Computed values

formula & space group & case & method & volume [A^3/atom] & experiment \\
\hline
Co$_2$Mn$_2$O$_7$ & #43 & - & PBE+U & 12.7 & - \\
MgCdZnO$_3$ & #164 & ordered P$\bar{3}$m1 structure with 33% unlike-atom pairs & SevenNet-l3i5 (machine-learned potential) & 11.1 & - \\
Ga2Al3P5 & I-4m2 & at 6 GPa & GFN1-xTB (tight binding) & 20.3 & - \\
CoNi3Ge2Si2 & Pm & - & PET-OMat-S (machine-learned potential) & 12.8 & - \\
PtNi$_3$Si$_4$ & #146 & (0001) plane strained biaxially by -1.5% & DFT-PBE & 12.3 & - \\
cubic SrTiO$_3$ & - & - & MACE-MPA-0 (machine-learned potential) & 12.3 & volume 11.91 Å³/atom (diffraction) \\
Ga3AlP2As2 & Pm & - & PET-OMAD-S+D3(BJ) (machine-learned potential) & 20.8 & - \\
ordered Ge$_{0.75}$Si$_{0.25}$ & #187 & uniaxial strain ε = +3% along [0001] & DFT-PBEsol & 22.6 & - \\
alpha-Pt$_2$Si & - & (001) plane strained biaxially by +0.5% & DFT-PBE & 15.9 & unstrained Pt2Si (I4/mmm): volume 15.49 Å³/atom (diffraction) \\
Sn2STe & R-3m & - & SCAN & 27.9 & - \\
HfZrSn$_2$O$_8$ & #47 & - & PET-OMat-S (machine-learned potential) & 12.8 & - \\
Si2GeSn & R3m & - & PET-MAD-S 1.6 (machine-learned potential) & 24.4 & - \\
zinc-blende ZnS & #216 & (110) plane strained biaxially by +0.75% & Stillinger-Weber (force field) & 19.9 & unstrained ZnS (F-43m): volume 20.51 Å³/atom (diffraction) \\
La$_5$Sn$_3$ & #193 & - & PBE+D3(BJ) & 33.8 & - \\
PbTiO$_2$S & #25 & - & DFT-PBEsol & 15.9 & - \\
BaSrTi2O6 & Amm2 & +2% biaxial strain in the (001) plane & PET-OMAD-S+D3(BJ) (machine-learned potential) & 12.3 & - \\
Co$_{10}$BGe$_6$ & #162 & - & DFT-PBE & 11.7 & - \\
TiMoN2 & P-3m1 & at 7.5 GPa & DFT-r2SCAN & 9.6 & - \\
SnPb$_2$SiGe$_4$ & #38 & (010) plane strained biaxially by +0.75% & DFT-PBE & 29.7 & - \\
layered LiTiO$_2$ & #166 & - & MACE-MPA-0 (machine-learned potential) & 9.4 & - \\
LaSn$_2$NbO$_6$ & #123 & - & DFT-r2SCAN & 16.1 & - \\
GaAl$_2$P$_2$As & #156 & - & PET-OMat-S (machine-learned potential) & 21.7 & - \\
ordered Ga$_{0.5}$Al$_{0.5}$P & #115 & - & DFT-r2SCAN & 20.4 & - \\
CoAg$_2$Cu & #25 & 12 GPa & DFT-PBEsol & 13.0 & - \\
BiNbO$_4$ & #115 & - & MACE-MPA-0+D3(BJ) (machine-learned potential) & 12.2 & BiNbO4 (P-1): volume 13.55 Å³/atom (diffraction) \\
B2 TiRu & - & - & DFT-PBE & 14.6 & volume 14.42 Å³/atom (diffraction) \\
HgLi$_5$ & #187 & - & PET-OMAD-S (machine-learned potential) & 20.3 & - \\
MgSiAs$_2$ & #156 & - & SCAN & 23.8 & - \\
TiSnS4 & C2/m & - & DFT (LDA) & 19.5 & - \\
YScO$_3$ & #194 & (10$\bar{1}$0) plane strained biaxially by +2.4% & PET-MAD-S 1.6 (machine-learned potential) & 13.8 & - \\
TaNb$_3$C$_2$N$_2$ & #139 & (001) plane strained biaxially by -0.5% & DFT-r2SCAN & 10.9 & - \\
ordered In$_{0.6}$Ga$_{0.4}$P & #160 & uniaxial strain ε = -0.75% along [11$\bar{2}$0] & PET-OMat-S (machine-learned potential) & 24.1 & - \\